Simulation summary

crystal, space group, case, measured, theory, remark, result
BVCGe, R3m, "sheet, 3 layers", -, LDA, doubtful, electron work function 6.5 eV
TiSnS4, P-3m1, "Br substituting for S (next to 3 Ti), under -1.2% of biaxial strain in the (0001) plane, 1 in 16", -, PBE, doubtful, cell spin magnetic moment 0.000 Bohr magnetons; largest on-site spin moment 0.000 Bohr magnetons
monoclinic Zn2SrP2, C2/m, -, -, r2SCAN, -, lattice parameter along the a axis 7.064 Å; lattice constant b 4.079 Å; lattice parameter c 7.105 Å; ρ_calc 4.547 g/cm3; mean nearest-neighbour distance 2.572 Å; avg. distance from Sr to its 6 NNs 3.064 Å
monoclinic Ga6Al2PAs7, Cm, -, -, PBE, -, ρ_calc 4.575 g/cm3; mean nearest-neighbour distance 2.459 Å; lattice parameter along the a axis 13.40 Å; lattice constant b 4.042 Å; lattice parameter c 13.99 Å; angle β between the conventional lattice vectors a and c 100.0 °
trigonal HgMnSeTe(11-20), P3m1, 6.6 Å thick layer, -, HSE06, not the ground state; doubtful: this k-mesh is coarse for a metal, E_vac − E_CBM 4.0 eV
tetragonal Al4GaP5, I-4, "neutral vacancy on the aluminum sublattice, calculated in a cell of 30 atoms", -, MS2, -, cell spin magnetic moment 3 Bohr magnetons; largest on-site spin moment 0.231 Bohr magnetons
trigonal Ta3ZrHf2N6, P3m1, -, -, LDA, doubtful: it includes the strain energy of another functional's geometry, E_f -1.8 eV per atom
tetragonal Pd2SrGe2, I4/mmm, "germanium-site arsenic, 1/10 substitution", -, PET-MAD-S 1.6 (machine-learned potential), -, substitutional energy -0.4 eV
trigonal AuInSb2, P3m1, "neutral antisite antimony on the indium sublattice, 36-site supercell, all Δμ = 0 relative to the elemental phases", -, PET-OMat-S (machine-learned potential), -, defect formation energy -0.1 eV
trigonal Ga3InAl2As6, P31m, -, -, PBEsol, -, cell volume per atom 24 Å³ per atom
zinc-blende ZnSe(110), -, 8.0 Å thick layer, ionisation energy 6.82 eV ((110) face), PBEsol, -, E_vac − E_VBM 5.7 eV
Ni2MnSi, Fm-3m, "neutral Si vacancy, 32-atom cell, from the pure elements", -, PBEsol, -, defect formation energy 3.0 eV
InGaSe2, P3m1, "sheet, 2 layers", -, PBE+D3(BJ), -, E_vac − E_VBM 5.7 eV
trigonal GeSiO4, P321, -, -, rigid-ion Morse (force field), -, cell volume per atom 18 Å³ per atom
AgCu3Cl2Br2, Pm, "Te substituting for Br (next to 4 Cu), 25% Te", -, PBEsol, doubtful, average distance from the dopant site to its 4 nearest neighbors 2.449 Å
α-Sn(110), Fd-3m, 9.4-Å-thick slab passivated with hydrogen, -, rVV10, -, E_vac − E_CBM 4.4 eV